First-principles data

trigonal barium cuprate [No. 152] / r2SCAN / Js: 0.18 T / P(EF): -99 %
cubic Fe₇GaN₂ [No. 225] / r2SCAN / Js: 1.86 T / P(EF): -73 %
Ni5Cu2Zn [I4/mmm] / r2SCAN / Js: 0.28 T / P(EF): -48 %
tetragonal Fe₁₄ZnSi [No. 123] / r2SCAN / Js: 2.23 T / P(EF): -39 %
rhombohedral La₂Ni₁₅Ag₂ [No. 166] / r2SCAN / Js: 0.31 T / P(EF): -70 %
tetragonal MoNi₁₂Ga₃ [No. 123] / r2SCAN / Js: 0.080 T / P(EF): -48 %
orthorhombic V₃MnIr₄ [No. 65] / r2SCAN / Js: 0.053 T / P(EF): -21 %
tetragonal ScZr₅Ru₄ [No. 123] / r2SCAN / Js: 0.16 T / P(EF): 10 %
cubic Tl₆MnTaS₈ [No. 215] / r2SCAN+rVV10 / Js: 0.054 T
Ag6TeF12 [R-3] / r2SCAN / Js: 0.079 T / P(EF): -99 %
trigonal Sr₃Mn₄O₁₂ [No. 164] / r2SCAN+U / Js: 0.10 T / P(EF): -96 %
hexagonal MgFe₆As₄ [No. 187] / r2SCAN / Js: 0.007 T / P(EF): 31 %
CaLaIrO6 [P-31c] / r2SCAN / Js: 0.18 T / P(EF): 100 %
trigonal V₁₀Ge₆C [No. 162] / r2SCAN / Js: 0.060 T / P(EF): 21 %
LiEu3SiO4Cl3 [Pmna] / r2SCAN / Js: 1.10 T
monoclinic K₃MnPu₂S₆ [No. 12] / r2SCAN+rVV10 / Js: 0.54 T / P(EF): 100 %
hexagonal EuAgAs [No. 194] / r2SCAN / Js: 1.15 T / P(EF): 100 %; vs experiment: saturation moment per atom = 2.25 μB (single crystal, in a saturating field, along c, 2 K, dc magnetization at 9 T)
orthorhombic NiPt [No. 35] / r2SCAN / Js: 0.51 T / P(EF): -58 %; vs experiment: NiPt (disordered, Fm-3m): saturation moment per atom = 0.25 μB (disordered, vibrating sample magnetometer)
monoclinic TlNpS₂F [No. 11] / r2SCAN+rVV10 / Js: 0.27 T
monoclinic vanadium(III) fluoride [No. 15] / r2SCAN+U / Js: 0.46 T
PbYb2S4 [Pnma] / r2SCAN+rVV10 / Js: 0.056 T / P(EF): -98 %
monoclinic Ca₂CoNpO₆ [No. 14] / r2SCAN+U / Js: 0.37 T
orthorhombic HfNi₅Pt₆ [No. 65] / r2SCAN / Js: 0.36 T / P(EF): -62 %
cubic ZrTaCo₄ [No. 216] / r2SCAN / Js: 0.72 T / P(EF): 45 %
Y2Mg6Zr [P6/mmm] / r2SCAN / Js: 0.023 T / P(EF): -8 %
cubic Sr₆Mg₂N [No. 225] / r2SCAN / Js: 0.042 T / P(EF): 10 %
orthorhombic AgPuO₃ [No. 62] / r2SCAN+U / Js: 0.50 T
monoclinic silver(II,III) oxide [No. 14] / r2SCAN / Js: 0.081 T / P(EF): 19 %
orthorhombic Yb₄Ge₃O₉F₆ [No. 63] / r2SCAN / Js: 0.17 T
monoclinic Y₃ScRh [No. 12] / r2SCAN / Js: 0.082 T / P(EF): 11 %
MnFe3 [I4/mmm] / r2SCAN / Js: 1.82 T / P(EF): -36 %
monoclinic Rb₃NbF₇ [No. 8] / r2SCAN / Js: 0.054 T